Computed values

With PBEsol, we obtain for orthorhombic ordered Ta0.5Nb0.5B (space group Amm2) a V/N of 11.2 Å3/atom.
With PBEsol, we obtain for Ta3N5 (space group Cmcm) a V/N of 12.7 Å3/atom. Measurements on it find a volume of 12.73 Å³/atom (diffraction).
With r2SCAN, we obtain for orthorhombic magnesium cobalt gallium oxide MgCoGaO4 (space group Imma) a V/N of 9.9 Å3/atom.
With PBEsol, we obtain for α-WB (space group I41/amd) a V/N of 10.3 Å3/atom. Experimentally, it has a volume of 10.27 Å³/atom (diffraction).
Calculations on Rh3SnBi (space group Pnma) with r2SCAN yield a V/N of 18.1 Å3/atom.
Calculations on monoclinic LiTaSiO5 (space group P21/c) with r2SCAN yield a V/N of 11.9 Å3/atom. Experiment gives it a volume of 11.91 Å³/atom (diffraction).
With r2SCAN+rVV10, we obtain for tetragonal Ca4Be3(SeO4)F12 (space group P-4) a V/N of 11.1 Å3/atom.
With r2SCAN, we obtain for Zr2AsN2 (space group C2/c) a V/N of 15.9 Å3/atom.
With r2SCAN+U+rVV10, we obtain for triclinic copper oxide CuO (space group P-1) a V/N of 10.2 Å3/atom. Experimentally, CuO (C2/c) has a volume of 9.85 Å³/atom (diffraction).
With PBEsol, we obtain for Hg4Zr11N10 (space group P-3m1) a V/N of 13.7 Å3/atom.
Calculations on rhombohedral Ca3MgGa6O12(O2) (space group R3m) with HSE06 yield a V/N of 15.2 Å3/atom.
With r2SCAN, we obtain for monoclinic dysprosium ruthenium gallium silicide Dy2Ru2GaSi3 (space group P21/m) a V/N of 18.0 Å3/atom.